First-principles data

GaAlAs2 in P21/m
functional: r2SCAN
formation energy: -0.32 eV/atom

Sr2NiAuN in P4/mmm
functional: LDA
formation energy: -0.76 eV/atom

PbSnTeSe in P21/m
functional: LDA
remark: doubtful: it includes the strain energy of another functional's geometry
formation energy: -0.37 eV/atom

tetragonal LaVO4
functional: TM
formation energy: -3.08 eV/atom

HfZrB4 in P6/mmm
functional: AM05
remark: doubtful: it includes the strain energy of another functional's geometry
formation energy: -1.14 eV/atom

Ti4Pt4Pb3Si in Pmm2
functional: WC
remark: doubtful: it includes the strain energy of another functional's geometry
formation energy: -0.57 eV/atom

MoTe2 in P-6m2
functional: HSE06
remark: doubtful: it includes the strain energy of another functional's geometry
formation energy: -0.32 eV/atom
experiment: MoTe2 (P21/m): formation enthalpy = -84 kJ/mol (powder, 298.15 K, quoted from O'Hare and Hope)

Sn9Si in I-4
functional: r2SCAN+SOC
formation energy: 0.04 eV/atom